Computed values

CdZnTe2 (P3m1) (-2% uniaxial strain along [11-20]) was studied in MACE-MPA-0 (machine-learned potential) (remark: without LO-TO splitting), where its highest optical phonon frequency at Γ equals 157 cm^-1.
Within MACE-MPA-0 (machine-learned potential), IrNi2CuAl2 (P-4m2, No. 115) (remark: without LO-TO splitting) is found to have a highest optical phonon frequency at Γ of 366 cm^-1.
CdPbO3 (R32, No. 155) was studied in SevenNet-l3i5 (machine-learned potential) (remark: without LO-TO splitting), where its highest optical phonon frequency at Γ equals 536 cm^-1.
Within GGA-PBEsol, ZrTa2 (I4/mmm, No. 139) (ε_[001] = +3%, uniaxial) (remark: without LO-TO splitting) is found to have a highest optical phonon frequency at Γ of 163 cm^-1.
Within LDA, PtS2 (P-3m1, No. 164) (remark: without LO-TO splitting) is found to have a highest optical phonon frequency at Γ of 338 cm^-1. Experiment gives PtS2 (P-3m1) a highest zone-centre phonon of 343 cm⁻¹ (film, Raman).
HfZrN2 (P4/mmm, No. 123) (lattice parameters set to HfTiN2 values) was studied in GGA-PBEsol (remark: without LO-TO splitting), where its highest optical phonon frequency at Γ equals 634 cm^-1.
LuSc2N3 (Immm, No. 71) was studied in GGA-PBE (remark: without LO-TO splitting), where its highest optical phonon frequency at Γ equals 544 cm^-1.
Within GGA-PBE, Ca2SnTiO6 (Amm2, No. 38) (remark: without LO-TO splitting) is found to have a highest optical phonon frequency at Γ of 759 cm^-1.
Ce3ZrO8 (C2/m, No. 12) was studied in MACE-MPA-0+D3(BJ) (machine-learned potential) (remark: without LO-TO splitting), where its highest optical phonon frequency at Γ equals 561 cm^-1.
SiGe (P3m1, No. 156) (biaxially strained by -0.75% in the (0001) plane) was studied in Tersoff (force field) (remark: without LO-TO splitting), where its highest optical phonon frequency at Γ equals 505 cm^-1. Experiment gives Si0.5Ge0.5 (diamond-type random alloy, Fd-3m) a highest zone-centre phonon of 490 cm⁻¹ (film, 300 K, Raman scattering).
A nanosheet of TaS2 (-1.5% equibiaxial in-plane strain) was studied in GGA-PBEsol (remark: without LO-TO splitting), where its highest optical phonon frequency at Γ equals 398 cm^-1.
Hf2Si2SeS (P4mm, No. 99) was studied in rev-vdW-DF2 (remark: without LO-TO splitting), where its highest optical phonon frequency at Γ equals 339 cm^-1.